First-principles data

Q: What does r²SCAN+D4 give for a Rb₅H₃Cl₂(010) slab in C2/m, No. 12 (thickness t = 8.7 Å) (remark: doubtful: the cells may differ in a second way, such as a distortion that only some of them made, so their differences needn't come from the stated change)?
A: The ionization potential (IP) is 3.67 eV.

Q: What does PBEsol give for the (11-20) surface of CaZnOS in P63mc (9.3 Å film)?
A: The ionization potential (IP) is 5.16 eV.

Q: What does PBEsol give for a B1 strontium monosulfide(110) slab (thickness t = 8.4 Å)?
A: The ionization potential (IP) is 4.20 eV.

Task: estimate the HISS+SOC result for an AgBiF₄(110) slab in I4₁md, No. 109 (thickness t = 10.8 Å).
Answer: ionization potential (IP) 8.46 eV

Q: What does r²SCAN+rVV10 give for a Cs₂SnBr₄I₂(100) slab in I4/mmm, No. 139 (thickness t = 11.9 Å)?
A: The ionization potential (IP) is 6.55 eV.

Q: What does r2SCAN give for a CsScS₂(112̄0) slab in R3m, No. 160 (thickness t = 17.2 Å)?
A: The ionization potential (IP) is 3.97 eV.

Task: estimate the r2SCAN result for a ZrRhAs(110) slab in F4̄3m, No. 216 (thickness t = 4.3 Å).
Answer: ionization potential (IP) 3.90 eV

Task: estimate the HISS result for a Pb₆S₂SeTe₃(010) slab in C2/m, No. 12 (thickness t = 6.6 Å).
Answer: ionization potential (IP) 4.65 eV

Q: What does MS1 give for a 2D form of MoSSe in R3m, No. 160 (1L nanosheet) (remark: doubtful)?
A: The ionization potential (IP) is 6.12 eV.

Task: estimate the PBEsol result for a neutral I vacancy (VI) (site 2 of 4) in a sheet of ZrTiI₄ (supercell of 36 atoms).
Answer: ionization potential (IP) 3.95 eV

Task: estimate the SCAN result for a titanium(IV) oxide(001) slab in Pnma, No. 62 (thickness t = 18.1 Å).
Answer: ionization potential (IP) 6.90 eV
When TiO2 (P42/mnm) is measured, the ionisation energy is 7.36 eV (single crystal, (001) face, photoelectron spectroscopy).

Task: estimate the rVV10 result for a 2D form of ThSe₂Cl₂ in C2/m, No. 12 (2 monolayers).
Answer: ionization potential (IP) 5.92 eV

Task: estimate the HISS+SOC result for a (010) film of Li2PbO3 (about 14 Å thick, with Sn for the outermost Pb).
Answer: ionization potential (IP) 7.50 eV

Task: estimate the TASK result for a 2D form of At₂Br in C2, No. 5 (3 monolayers).
Answer: ionization potential (IP) 6.22 eV

Q: What does HSE06 give for a KZrF₅(001) slab in Immm, No. 71 (thickness t = 4.6 Å)?
A: The ionization potential (IP) is 10.61 eV.

Q: What does r2SCAN give for a Cs₂N₃Br(100) slab in P4/mbm, No. 127 (thickness t = 9.4 Å)?
A: The ionization potential (IP) is 5.16 eV.

Task: estimate the N12 result for a 2D form of HfSnPtS₆.
Answer: ionization potential (IP) 6.48 eV

Task: estimate the LDA result for the (110) surface of ZnBr2 in I-42d (6.1 Å film).
Answer: ionization potential (IP) 6.98 eV

Q: What does vdW-DF-cx give for a KBr₂(010) slab in C2/m, No. 12 (thickness t = 4.9 Å)?
A: The ionization potential (IP) is 6.11 eV.

Task: estimate the optB88-vdW result for the (110) surface of Pb2SSe in I41/amd (8.5 Å film).
Answer: ionization potential (IP) 4.70 eV

Q: What does HSE06 give for an In₄GaAs₂Sb₃(100) slab in Imm2, No. 44 (thickness t = 4.4 Å)?
A: The ionization potential (IP) is 5.20 eV.

Task: estimate the r2SCAN result for a CsVSSe₂(010) slab in P1̄, No. 2 (thickness t = 13.1 Å).
Answer: ionization potential (IP) 3.39 eV

Task: estimate the r2SCAN result for a Ca₂AlGeAs(010) slab in P2₁/m, No. 11 (thickness t = 8.5 Å).
Answer: ionization potential (IP) 3.69 eV

Task: estimate the r2SCAN result for a Ga₄AlP₄As(100) slab in I4̄m2, No. 119 (thickness t = 5.8 Å).
Answer: ionization potential (IP) 5.53 eV

Q: What does r2SCAN give for a CaBi₂O₄(001) slab in C2/m, No. 12 (thickness t = 18.3 Å)?
A: The ionization potential (IP) is 5.81 eV.

Q: What does r2SCAN give for a 2D form of carborundum?
A: The ionization potential (IP) is 5.18 eV.

Q: What does PBEsol give for a tellurium(IV) oxide(100) slab in Ima2, No. 46 (thickness t = 10.4 Å) (remark: doubtful: the cells may differ in a second way, such as a distortion that only some of them made, so their differences needn't come from the stated change)?
A: The ionization potential (IP) is 6.66 eV.

Q: What does PBEsol+D3(BJ) give for the (100) surface of Mg3ZnO4 in P4/nmm (7.5 Å film)?
A: The ionization potential (IP) is 4.10 eV.

Q: What does PBEsol give for a SrMg₂Sn₂(100) slab in P4/nmm, No. 129 (thickness t = 7.1 Å)?
A: The ionization potential (IP) is 3.03 eV.

Task: estimate the r²SCAN+SOC result for a SrAuAs(112̄0) slab in P6̄m2, No. 187 (thickness t = 4.4 Å).
Answer: ionization potential (IP) 3.53 eV

Q: What does HSE06 give for a NiAs-type aluminum monophosphide(112̄0) slab in P6₃/mmc, No. 194 (thickness t = 7.2 Å)?
A: The ionization potential (IP) is 6.25 eV.

Q: What does LDA give for a GaAl₄N₅(110) slab in I4/m, No. 87 (thickness t = 18.3 Å)?
A: The ionization potential (IP) is 5.46 eV.